r²SCAN run on Hg4STe2Se [Cm] finished: average volume per atom = 31.5 A^3/atom
r²SCAN run on Ag4S3O3 [P1], -2% equibiaxial strain in (100) finished: average volume per atom = 16.7 A^3/atom
r2SCAN+rVV10+SOC run on arsenopyrite-type FeAsSe finished: average volume per atom = 15.5 A^3/atom
LDA run on NbBiBa2O6 [C2/m] finished: average volume per atom = 15.3 A^3/atom
r2SCAN+rVV10 run on NiCo [R-3m] finished: average volume per atom = 10.5 A^3/atom
HISS run on ZrZnCu2S2Te2 [Fmm2], P = 4 GPa finished: average volume per atom = 21.8 A^3/atom
r²SCAN run on AuIr2Ti [P4/mmm] finished: average volume per atom = 14.9 A^3/atom
optB88-vdW run on ordered GaP0.8Sb0.2 [I-4m2] finished: average volume per atom = 23.0 A^3/atom
PET-OMat-S (machine-learned potential) run on Mn3V6Ti2Hf [Immm] finished: average volume per atom = 13.8 A^3/atom
r²SCAN run on Ga2AlPN2 [P3m1] finished: average volume per atom = 14.0 A^3/atom
BEEF-vdW run on GaAl2Zn6V3 [C2/m], P = 4 GPa finished: average volume per atom = 13.8 A^3/atom
vdW-DF-cx run on Na2BF5 [I41/amd] finished: average volume per atom = 13.9 A^3/atom
HSE run on ordered Mo0.5W0.5V2 [F-43m] finished: average volume per atom = 13.9 A^3/atom
r²SCAN run on SnCdMgS3 [P3m1], -0.5% equibiaxial strain in (11-20) finished: average volume per atom = 20.8 A^3/atom
PBEsol+SOC run on SrAl2S4 [I422] finished: average volume per atom = 22.8 A^3/atom
vdW-DF2 run on Na2LiAg3C6 [R32] finished: average volume per atom = 20.7 A^3/atom
HSE run on CuO2 [Immm] finished: average volume per atom = 10.3 A^3/atom [experiment: CuO2 (Fmmm): volume = 18.93 Å³/atom (diffraction)]
HSE06+D3(BJ) run on V3S2 [I4/mmm] (remark: doubtful: this method may have relaxed the cell to another structure than the given one) finished: average volume per atom = 12.7 A^3/atom
PET-MAD-S 1.6 (machine-learned potential) run on Hg4CdSe2Te3 [I-4m2] finished: average volume per atom = 33.1 A^3/atom
vdW-DF2 run on CB4Cl6O [R3m], P = 1.5 GPa finished: average volume per atom = 19.9 A^3/atom [experiment: CB4Cl6O (R3m) at ambient pressure: volume = 22.69 Å³/atom (292 K, diffraction)]
OFR2 run on niobium trialuminide [P4/mmm] finished: average volume per atom = 16.3 A^3/atom
PET-MAD-S 1.6 (machine-learned potential) run on Ga5P3AsSb [R3m] finished: average volume per atom = 22.3 A^3/atom
r²SCAN run on 3R-silver aluminate finished: average volume per atom = 11.0 A^3/atom [experiment: AgAlO2 (P63/mmc): volume = 11.09 Å³/atom (diffraction)]
PET-OMAD-S (machine-learned potential) run on Ge4Si3C [P3m1] finished: average volume per atom = 18.8 A^3/atom